First-principles data

Within hybrid DFT (HSE06), the (100) surface of Sc2InN3 [P4/nmm] (9.6 Å film) is found to have an electron affinity of 3.10 eV.

Within DFT (r2SCAN), Sc substituting for Ca (9-fold site) in Ca2MgAsSb [Cmc21] (1 in 12) is found to have a substitution energy of 1.22 eV.

Within r2SCAN+SOC, a (100) slab of FrNaH2 [P4/nmm] (13.5 Å thick film) is found to have an electron affinity of 0.75 eV.

Within PBEsol+SOC, Ta_Ce in a sheet of CeH2P2O6 (on 1 of 4 sublattice sites) (remark: doubtful: the moment doesn't fit the electron count, so bands are partly filled on this k-mesh) is found to have a computed widest gap near the Fermi level of 1.967 eV and a computed gap between filled and empty levels of 0.000 eV.

Neutral Ca_i in Ca3Cu4 [R-3] (calculated in a cell of 28 atoms) was studied in DFT (PBEsol) (remark: doubtful: the cell, or its vacuum, may be too small for this result), where its largest shift of a host atom equals 2.361 Å.

Within hybrid DFT (HSE06), a (10-10) slab of BaV2CoO8 [P-3] (13.4 Å thick film) (remark: doubtful: this k-mesh is coarse for a metal) is found to have an ionization potential of 8.40 eV.

Within vdW-DF, ordered In0.875Ga0.125Se [R3m] is found to have a formation energy of -0.58 eV/atom.

P substituting for O in zircon-type LuVO4 [I41/amd] (4.17% P) was studied in DFT (PBEsol) (remark: doubtful), where its computed widest gap near the Fermi level equals 0.797 eV. Experiment gives undoped LuVO4 (I41/amd) a band gap of 3.76 eV (optical absorption).

SrIrGaO6 [P312] was studied in DFT (PBEsol) (remark: without LO-TO splitting), where its highest zone-center phonon equals 732 cm-1.

Within DFT (r2SCAN), a (110) slab of Hf3TaMn4 [P4/mmm] (4.4 Å thick film) (remark: doubtful) is found to have a surface energy of 1.83 J/m2.

ordered Cd0.5Hg0.5S0.5Se0.5 [P3m1] was studied in DFT-LDA, where its bulk modulus equals 63 GPa.

Within DFT (PBEsol), ScNb2O6 [P2_1/c] (remark: without LO-TO splitting) is found to have a highest zone-center phonon of 724 cm-1.

The (110) surface of Ca5AuZn4 [P4/mmm] (7.6 Å film) was studied in SG4, where its density of states within about 0.2 eV of the Fermi level equals 0.813 states/eV per atom.

Au_Pd (next to 3 Al and 8 Mg) in ordered Mg2PdGa0.5Al0.5 [P-6m2] (on 1 of 8 sublattice sites) was studied in r2SCAN+SOC (remark: doubtful), where its substitution energy equals 0.17 eV.

La4P3F [Cmmm] was studied in r2SCAN+rVV10, where its density of states within about 0.4 eV of the Fermi level equals 0.399 states/eV per atom.

Within DFT (PBEsol), Al substituting for Pt in YPtCuGa2 [P4/nmm] (1 in 6) (remark: doubtful: it relaxed to a cell whose proportions differ from the given one's by over 8%) is found to have a substitution energy of 1.41 eV.